{"compound": "chalcopyrite CuTlTe₂", "method": "GGA-PBEsol", "bulk elastic modulus [GPa]": 46}
{"compound": "Ru2Ir", "space_group": "P-3m1", "method": "PET-OMAD-S (machine-learned potential)", "bulk elastic modulus [GPa]": 335, "experiment": "Ru2Ir (alloy, P63/mmc): bulk modulus 316 GPa (X-ray diffraction in a diamond anvil cell)"}
{"compound": "rhombohedral germanium telluride", "system": "at 4.5 GPa", "method": "GGA-PBEsol", "bulk elastic modulus [GPa]": 68, "experiment": "GeTe (R3m) at ambient pressure: bulk modulus 49.9 GPa"}
{"compound": "Sr₂PdSe₃", "space_group": "Immm", "method": "GGA-PBEsol", "bulk elastic modulus [GPa]": 50}
{"compound": "BeZrSi", "space_group": "P6₃/mmc", "method": "PET-OMAD-S (machine-learned potential)", "bulk elastic modulus [GPa]": 132}
{"compound": "NiBiSe", "space_group": "P213", "method": "PET-OMAD-S (machine-learned potential)", "bulk elastic modulus [GPa]": 95}
{"compound": "α-Sn", "space_group": "Fd-3m", "system": "+1.6% biaxial strain in the (110) plane", "method": "GGA-PBEsol", "bulk elastic modulus [GPa]": 38, "experiment": "unstrained Sn (diamond cubic (alpha), Fd-3m): bulk modulus 43 GPa"}
{"compound": "cubic rhenium trioxide", "system": "at 5 GPa", "method": "GGA-PBEsol", "bulk elastic modulus [GPa]": 282, "experiment": "ReO3 (Pm-3m) at ambient pressure: bulk modulus 200 GPa (isothermal, linear PV fit)"}
{"compound": "L12 HfIr₃", "method": "DFT-LDA", "bulk elastic modulus [GPa]": 326, "experiment": "bulk modulus 279 GPa (powder, high-pressure X-ray diffraction)"}
{"compound": "gallium phosphide (GaP)", "method": "GGA-PBEsol", "bulk elastic modulus [GPa]": 85, "experiment": "bulk modulus 90 GPa (zincblende, 300 K)"}
{"compound": "VMoN₂", "space_group": "Imm2", "method": "PET-OMat-S (machine-learned potential)", "bulk elastic modulus [GPa]": 357}
{"compound": "B2 ScCd", "method": "GGA-PBEsol", "bulk elastic modulus [GPa]": 76}
{"compound": "ε-ZrH2", "space_group": "I4/mmm", "method": "GGA-PBEsol", "bulk elastic modulus [GPa]": 141, "experiment": "bulk modulus 125 GPa"}
{"compound": "Al4As3N", "space_group": "P-43m", "method": "PET-OMAD-S (machine-learned potential)", "bulk elastic modulus [GPa]": 89}
{"compound": "WGeC2", "space_group": "P-4m2", "method": "GGA-PBEsol", "bulk elastic modulus [GPa]": 186}
{"compound": "antiperovskite La₃AlN", "space_group": "Pm3̄m", "method": "MACE-MPA-0 (machine-learned potential)", "bulk elastic modulus [GPa]": 64}
{"compound": "CsCl-type MgAu", "method": "optB88-vdW", "bulk elastic modulus [GPa]": 86}
{"compound": "TiSiC₂", "space_group": "P4̄m2", "method": "DFT-LDA", "bulk elastic modulus [GPa]": 200}
{"compound": "Hf2Ni2SnGe", "space_group": "P-4m2", "method": "PET-OMAD-S (machine-learned potential)", "bulk elastic modulus [GPa]": 138}
{"compound": "WIr₂Al", "space_group": "P4/mmm", "method": "PET-MAD-S 1.6 (machine-learned potential)", "bulk elastic modulus [GPa]": 236}
{"compound": "ordered Cs₀.₂₅K₀.₇₅H", "space_group": "Pm3̄m", "method": "GGA-PBEsol", "bulk elastic modulus [GPa]": 13}
{"compound": "SrCuP", "space_group": "P63/mmc", "method": "GGA-PBEsol", "bulk elastic modulus [GPa]": 73}
{"compound": "RhAl3", "space_group": "Pm-3m", "method": "DFT-LDA", "bulk elastic modulus [GPa]": 154}
{"compound": "Au", "space_group": "Fm-3m", "method": "r²SCAN", "bulk elastic modulus [GPa]": 154, "experiment": "bulk modulus 173 GPa"}
{"compound": "rock-salt sodium bromide", "space_group": "Fm3̄m", "method": "GGA-PBE", "bulk elastic modulus [GPa]": 19, "experiment": "bulk modulus 19.5 GPa (ultrasonic)"}
{"compound": "SrMg₂Si₂", "space_group": "P3̄m1", "method": "PET-OMAD-S (machine-learned potential)", "bulk elastic modulus [GPa]": 39}
{"compound": "W₂VN₃", "space_group": "P6̄m2", "method": "GGA-PBEsol", "bulk elastic modulus [GPa]": 384}
{"compound": "calcium selenide (CaSe)", "space_group": "P6₃/mmc", "method": "PET-OMAD-S (machine-learned potential)", "bulk elastic modulus [GPa]": 39, "experiment": "CaSe (Fm-3m): bulk modulus 51 GPa (equation of state)"}
{"compound": "ordered In₀.₂₅Ga₀.₇₅Sb", "space_group": "P4̄3m", "method": "PET-OMAD-S (machine-learned potential)", "bulk elastic modulus [GPa]": 48}
{"compound": "B32 LiGa", "method": "r²SCAN", "bulk elastic modulus [GPa]": 51}
{"compound": "cubic perovskite CsCaBr3", "space_group": "Pm-3m", "method": "GGA-PBEsol", "bulk elastic modulus [GPa]": 22}
{"compound": "Ti2VC2N", "space_group": "I4mm", "method": "r²SCAN", "bulk elastic modulus [GPa]": 290}